Simulation summary

As2Se3 (space group P2_1/c), free-standing 2D crystal, 3L; r2SCAN meta-GGA; calculated band-gap energy: 1.3 eV; vs measured: As2Se3 (P21/c): band gap 1.99 eV (an indirect gap, at 10 K, by electroabsorption, on a single crystal)
WC-type NbN (space group P-6m2), (11-20) surface, 5.9 Å film; r2SCAN meta-GGA; calculated band-gap energy: 0.0 eV; vs measured: bulk NbN (phase not stated): band gap 0 eV (a metal, no gap)
In2Si2O7 (space group C2/m); DFT (PBE); calculated band-gap energy: 2.9 eV
KNO3 (space group R3m); revTPSS; calculated band-gap energy: 3.3 eV
GaAlN2, (11-20) slab, thickness ≈ 8 Å, In substituted for the outermost Ga; HSE06@PBE; calculated band-gap energy: 2.5 eV
(100) HInO2 surface (space group Pmn2_1), 5.0 Å thin film; PBE0@PBE; calculated band-gap energy: 3.8 eV; vs measured: HInO2 (Pmn21): optical gap 3.7 eV (at an unstated temperature, by diffuse reflectance, on a powder)
(100) BaTeS2 surface (space group P-42_1m), 14.4 Å thin film; HSE06@PBE; calculated band-gap energy: 2.0 eV
(10-10) TiMoN2 surface (space group P-3m1), 5.0 Å thin film; DFT (PBE); calculated band-gap energy: 0.0 eV
(110) pyrite-type CoTe2 surface, 4.4 Å thin film; DFT-LDA; calculated band-gap energy: 0.0 eV; vs measured: bulk CoTe2 (Pnnm): band gap 0 eV (a metal, no gap)
(110) zinc-blende BN surface, 14.0 Å thin film; RPBE; calculated band-gap energy: 2.5 eV; vs measured: bulk BN (zincblende, F-43m): band gap 6.4 eV (300 K, indirect)
(010) Mo2AsP surface (space group Pmc2_1), 12.8 Å thin film; DFT (PBE); calculated band-gap energy: 0.0 eV
CdZn3S3Te (space group Pmm2); HSE06@PBE; calculated band-gap energy: 1.7 eV